Simulation summary

According to DFT (r2SCAN), ZrNbP2 (P-6m2) (under an applied pressure of 5 GPa) has a lattice parameter a of 3.501 Å, a c-axis length of 6.332 Å, a theoretical density of 6.078 g/cm3, an avg. NN distance rNN of 2.543 Å and an average nearest-neighbor distance at the 8-coordinate P site of 2.718 Å. At the DFT (r2SCAN) level, Ta8Co3NiAl12 (R-3m) shows a lattice parameter a of 10.13 Å, a c-axis length of 11.78 Å, a theoretical density of 9.544 g/cm3, an avg. NN distance rNN of 2.588 Å, a minimum first-shell coordination distance d_min of Al of 2.439 Å and a maximum first-shell bond length around aluminum of 2.925 Å. At the DFT (r2SCAN) level, RuIr (P-3m1) (biaxial ε∥ = -3%, (0001) plane) shows a lattice parameter a of 2.642 Å, a c-axis length of 8.855 Å, a theoretical density of 18.20 g/cm3, an avg. NN distance rNN of 2.625 Å, a minimum first-shell coordination distance d_min of Ir of 2.642 Å and a maximum first-shell bond length around iridium of 2.779 Å. At the hybrid DFT (HSE06) level, Ag5PO4F2 (Amm2) (ε_[100] = +3%, uniaxial) shows a lattice parameter a of 7.013 Å, a cell parameter along the b axis of 9.048 Å, a c-axis length of 5.513 Å, a theoretical density of 6.383 g/cm3, an avg. NN distance rNN of 2.003 Å and a minimum first-shell coordination distance d_min of F of 2.329 Å. At the hybrid DFT (HSE06) level, wurtzite-derived ZnSiN2 shows a lattice parameter a of 5.240 Å, a cell parameter along the b axis of 6.269 Å, a c-axis length of 5.022 Å, a theoretical density of 4.891 g/cm3 and an avg. NN distance rNN of 1.812 Å. Experiment gives it a = 5.246, b = 6.28, c = 5.022 Å (powder XRD, on the paper's own axes). At the DFT (r2SCAN) level, CuNbO3 (C2/m) (ε_[001] = +1%, uniaxial) shows a lattice parameter a of 9.522 Å, a cell parameter along the b axis of 8.526 Å, a c-axis length of 6.817 Å, a theoretical density of 4.907 g/cm3, an avg. NN distance rNN of 1.843 Å and a minimum first-shell coordination distance d_min of Cu of 1.799 Å. As measured, CuNbO3 (C2/m) has a = 9.499, b = 8.439, c = 6.768 Å (powder X-ray diffraction, on the paper's own axes). At the DFT (r2SCAN) level, La4CoBiSb (Amm2) (+1.5% uniaxial strain along [100]) shows a lattice parameter a of 4.910 Å, a cell parameter along the b axis of 5.166 Å, a c-axis length of 16.92 Å, a theoretical density of 7.316 g/cm3, an avg. NN distance rNN of 2.916 Å and a minimum first-shell coordination distance d_min of La of 2.455 Å. According to DFT (r2SCAN), Ca3PdGa3Ge2 (P-62m) (biaxial ε∥ = +1%, (0001) plane) has a lattice parameter a of 7.035 Å, a c-axis length of 4.328 Å, a theoretical density of 5.201 g/cm3, an avg. NN distance rNN of 2.810 Å, a minimum first-shell coordination distance d_min of Ca of 2.964 Å and a maximum first-shell bond length around calcium of 3.646 Å. At the DFT (r2SCAN) level, Sc3GeN (Pm-3m) (under an applied pressure of 12 GPa) shows a lattice parameter a of 4.229 Å, a theoretical density of 4.864 g/cm3, an avg. NN distance rNN of 2.290 Å, a minimum first-shell coordination distance d_min of Sc of 2.114 Å, a maximum first-shell bond length around scandium of 2.114 Å and a ΔV/V0 of -7.965 %. According to DFT (r2SCAN), Ru2CoNiAl4 (P4/mmm) (P4/mmm site ordering, fraction of unlike pairs = 100%) has a lattice parameter a of 4.123 Å, a c-axis length of 5.827 Å, a theoretical density of 7.170 g/cm3 and an avg. NN distance rNN of 2.515 Å. At the HSE06+D3 level, C28H14S2 (P-1) shows a lattice parameter a of 8.714 Å, a cell parameter along the b axis of 10.07 Å, a c-axis length of 11.63 Å, a theoretical density of 1.491 g/cm3 and an avg. NN distance rNN of 1.213 Å. At the DFT (r2SCAN) level, ordered Sc0.6Ga0.4N (I-4m2) shows a lattice parameter a of 3.341 Å, a c-axis length of 23.75 Å, a theoretical density of 4.315 g/cm3, an avg. NN distance rNN of 2.039 Å, a minimum first-shell coordination distance d_min of N of 1.983 Å and a maximum first-shell bond length around nitrogen of 2.100 Å. At the DFT (PBEsol) level, MnGe2 (P4/mmm) (spin-restricted) shows a lattice parameter a of 2.852 Å, a c-axis length of 5.320 Å, a theoretical density of 7.684 g/cm3 and an avg. NN distance rNN of 2.469 Å. According to DFT (r2SCAN), Ti2CrCN2 (Fmm2) has a lattice parameter a of 4.236 Å, a cell parameter along the b axis of 4.237 Å, a c-axis length of 12.65 Å, a theoretical density of 5.493 g/cm3, an avg. NN distance rNN of 2.080 Å and a minimum first-shell coordination distance d_min of Ti of 2.078 Å. According to DFT (PBEsol), Ga3PAsSb (P3m1) has a lattice parameter a of 4.058 Å, a c-axis length of 9.971 Å, a theoretical density of 5.101 g/cm3 and an avg. NN distance rNN of 2.439 Å. At the DFT (r2SCAN) level, CoCrF6 (R-3) shows a lattice parameter a of 4.897 Å, a c-axis length of 13.25 Å, a theoretical density of 4.072 g/cm3 and an avg. NN distance rNN of 1.885 Å. At the DFT (r2SCAN) level, CaCuOTe (P4/nmm) shows a lattice parameter a of 3.943 Å, a c-axis length of 11.82 Å, a theoretical density of 4.467 g/cm3 and an avg. NN distance rNN of 2.409 Å. According to DFT (r2SCAN), Ca2Mg3Cu2 (C2/m) has a lattice parameter a of 10.74 Å, a cell parameter along the b axis of 4.251 Å, a c-axis length of 7.709 Å, a theoretical density of 2.914 g/cm3, an avg. NN distance rNN of 2.826 Å and a lattice parameter β (conventional cell) of 114.9 degrees. At the HSE06+D3 level, ordered BiSbS0.5Te2.5 (P2/m) shows a lattice parameter a of 7.358 Å, a cell parameter along the b axis of 4.253 Å, a c-axis length of 10.50 Å, a theoretical density of 6.926 g/cm3, an avg. NN distance rNN of 2.996 Å and a lattice parameter β (conventional cell) of 103.6 degrees. At the r2SCAN+D3(BJ) level, S (Pnnm) (under an applied pressure of 3 GPa) shows a lattice parameter a of 4.273 Å, a cell parameter along the b axis of 8.868 Å, a c-axis length of 13.81 Å, a theoretical density of 2.441 g/cm3, an avg. NN distance rNN of 2.040 Å and a minimum first-shell coordination distance d_min of S of 2.038 Å. Experiment gives S (Pnnm) a = 4.725, b = 9.104, c = 14.532 Å (diffraction, on the paper's own axes). Experiment gives S (S12 (orthorhombic), Pnnm) at ambient pressure a density of 2.036 g/cm³. According to r2SCAN+D3(BJ), WTiS2Se2 (P-6m2) (biaxial ε∥ = -1.2%, (0001) plane) has a lattice parameter a of 3.276 Å, a c-axis length of 12.52 Å, a theoretical density of 6.475 g/cm3, an avg. NN distance rNN of 2.472 Å, a minimum first-shell coordination distance d_min of Ti of 2.418 Å and a maximum first-shell bond length around titanium of 2.418 Å. According to hybrid DFT (HSE06), Li4Sr4As3P (Pm) has a lattice parameter a of 7.575 Å, a cell parameter along the b axis of 4.469 Å, a c-axis length of 8.057 Å, a theoretical density of 3.860 g/cm3, an avg. NN distance rNN of 2.807 Å and a lattice parameter β (conventional cell) of 90.17 degrees. At the DFT (r2SCAN) level, ordered Ge0.5Sn0.5O2 (C2) shows a lattice parameter a of 5.367 Å, a cell parameter along the b axis of 9.504 Å, a c-axis length of 8.935 Å, a theoretical density of 3.728 g/cm3, an avg. NN distance rNN of 1.787 Å and a lattice parameter β (conventional cell) of 93.42 degrees. According to DFT (r2SCAN), Ti6InSn (Pmm2) has a lattice parameter a of 4.779 Å, a cell parameter along the b axis of 5.706 Å, a c-axis length of 5.268 Å, a theoretical density of 6.019 g/cm3 and an avg. NN distance rNN of 2.838 Å. According to DFT (r2SCAN), Zr5WZn2 (I4/mmm) (biaxial ε∥ = -2%, (110) plane) has a lattice parameter a of 4.919 Å, a c-axis length of 12.86 Å, a theoretical density of 8.237 g/cm3, an avg. NN distance rNN of 2.926 Å, a minimum first-shell coordination distance d_min of Zn of 2.917 Å and a maximum first-shell bond length around zinc of 3.573 Å. At the DFT (r2SCAN) level, TaCu3 (Fm-3m) shows a lattice parameter a of 5.927 Å, a theoretical density of 11.86 g/cm3 and an avg. NN distance rNN of 2.566 Å. At the HSE06+D3 level, CS14 (R-3m) shows a lattice parameter a of 11.05 Å, a c-axis length of 11.88 Å, a theoretical density of 1.827 g/cm3, an avg. NN distance rNN of 1.939 Å, a minimum first-shell coordination distance d_min of S of 1.542 Å and a maximum first-shell bond length around sulfur of 2.038 Å. As measured, it has a = 10.668, c = 11.551 Å (rhombohedral, single crystal, X-ray diffraction). At the DFT (r2SCAN) level, CaMg2Ir (Cmcm) (biaxial ε∥ = -0.5%, (001) plane) shows a lattice parameter a of 4.222 Å, a cell parameter along the b axis of 10.33 Å, a c-axis length of 8.036 Å, a theoretical density of 5.322 g/cm3, an avg. NN distance rNN of 2.776 Å and a minimum first-shell coordination distance d_min of Ir of 2.701 Å. At the DFT (r2SCAN) level, HfCoNiSi3 (R3m) shows a lattice parameter a of 3.861 Å, a c-axis length of 20.04 Å, a theoretical density of 7.322 g/cm3, an avg. NN distance rNN of 2.345 Å, a minimum first-shell coordination distance d_min of Co of 2.332 Å and a maximum first-shell bond length around cobalt of 2.546 Å. At the DFT (r2SCAN) level, Cs2WF5 (P4/mmm) (remark: doubtful: a missing or small moment may come from starting with too little spin, or none) shows a lattice parameter a of 6.527 Å and an average nearest-neighbor distance at the 6-coordinate W site of 2.054 Å. At the DFT (PBEsol) level, La2MnCuSi4 (Amm2) shows a lattice parameter a of 4.088 Å, a cell parameter along the b axis of 4.270 Å, a c-axis length of 16.79 Å, a theoretical density of 5.764 g/cm3 and an avg. NN distance rNN of 2.549 Å. According to DFT (r2SCAN), Zr3InN2 (P63/mmc) (at 8 GPa) has a lattice parameter a of 3.213 Å, a c-axis length of 20.09 Å, a theoretical density of 7.703 g/cm3, an avg. NN distance rNN of 2.394 Å, a minimum first-shell coordination distance d_min of Zr of 2.261 Å and a maximum first-shell bond length around zirconium of 2.266 Å.